First-principles data

AlGeTe (R-3m) by r2SCAN+rVV10 => average volume per atom 28.1 Å³ per atom
Rh2AuZn2 (Pmma) by r2SCAN => average volume per atom 14.3 Å³ per atom
LiBeSnPN4 (Pc) by r2SCAN => average volume per atom 10.1 Å³ per atom
Rb2Nb40Sb11Te4I2 (Imm2) by r2SCAN+rVV10 => average volume per atom 21.6 Å³ per atom
monoclinic As2Te3 by r2SCAN+rVV10 => average volume per atom 29.4 Å³ per atom; vs experimental value: volume = 28.25 Å³/atom (diffraction)
Hf3Pt3Sb4 (I-43d) by HSEsol => average volume per atom 20.1 Å³ per atom
CaY2Sb2Te (Immm) by r2SCAN => average volume per atom 30.9 Å³ per atom
IrF3 (R-3c) by r2SCAN+rVV10 => average volume per atom 11.8 Å³ per atom; vs experimental value: volume = 12.13 Å³/atom (diffraction)
NbCu2Au15In2 (C2/m) by HSE06 => average volume per atom 17.3 Å³ per atom
AgMnF6 (P-1) by HSE06 => average volume per atom 13.6 Å³ per atom
Cs2Ni5Al2V2O14 (P-1) by r2SCAN+U+rVV10 => average volume per atom 13.1 Å³ per atom
Li4MgO3 (C2/c) by HSEsol => average volume per atom 8.9 Å³ per atom
Zr5TiO12 (Pc) by r2SCAN+rVV10 => average volume per atom 11.5 Å³ per atom
KNaTa2O6 (R3) by r2SCAN => average volume per atom 12.5 Å³ per atom
Ca3SbN (Pm-3m), no spin by r2SCAN => average volume per atom 22.8 Å³ per atom; vs experimental value: Ca3SbN (Pm-3m): volume = 22.87 Å³/atom (diffraction)
Ga2Al5IrO12 (P-1) by HSE06 => average volume per atom 9.9 Å³ per atom
TaO(AsO4) (Pnma) by r2SCAN => average volume per atom 15.8 Å³ per atom
La4Ir11 (P-3m1) by r2SCAN => average volume per atom 18.7 Å³ per atom
Cs2KCu44Ag6 (P-3) by r2SCAN => average volume per atom 16.8 Å³ per atom
Li6CdGe3Te2Se4S4 (C2) by r2SCAN => average volume per atom 23.9 Å³ per atom
Ti5SiSb3 (Pnma) by r2SCAN => average volume per atom 18.7 Å³ per atom
CsSe4S5 (P-1) by r2SCAN+rVV10 => average volume per atom 30.4 Å³ per atom
Ta2Se5 (P21/m) by r2SCAN+rVV10 => average volume per atom 22.1 Å³ per atom
CuB2O4 (P21/c) by r2SCAN => average volume per atom 9.2 Å³ per atom; vs experimental value: CuB2O4 (I-42d): volume = 8.82 Å³/atom (diffraction)
TiRu4Ga5 (P4/nmm) by r2SCAN => average volume per atom 13.9 Å³ per atom
Cs3TiMo2(SO4)6 (P-1) by r2SCAN+U => average volume per atom 15.9 Å³ per atom
CsY3Ru8Ge4Si2As2 (P4mm) by r2SCAN => average volume per atom 19.2 Å³ per atom
Lu4Hf3S12 (P-3) by r2SCAN+D4 => average volume per atom 23.4 Å³ per atom
Li10BaLa4Al4SiO20 (Cm) by PBE0 => average volume per atom 11.4 Å³ per atom
Ti6Fe5In2 (I4/mmm) by r2SCAN => average volume per atom 15.2 Å³ per atom
Cu16Al16Si4O41 (Cm) by r2SCAN+U+rVV10 => average volume per atom 10.5 Å³ per atom
MgCN2 (I-42d) by r2SCAN+rVV10 => average volume per atom 7.6 Å³ per atom